DFT results

Mn2CoSb (Cmcm, orthorhombic) by r2SCAN (remark: the magnetic order is undecided) => largest local moment 3.74 μ_B, net magnetization 1.79 T, magnitude of the spin polarization at the Fermi level 49 %, FM stabilisation energy against the most favourable competing order 1 meV per magnetic atom; vs experiment: Mn2CoSb (F-43m): saturation moment per atom = 0.98 μB (polycrystal, 5 K, SQUID)
Mn3Ga4Si3N10 (P1, triclinic) by r2SCAN => largest local moment 3.81 μ_B, net magnetization 0.00 T, FM stabilisation energy against the most favourable competing order -210 meV per magnetic atom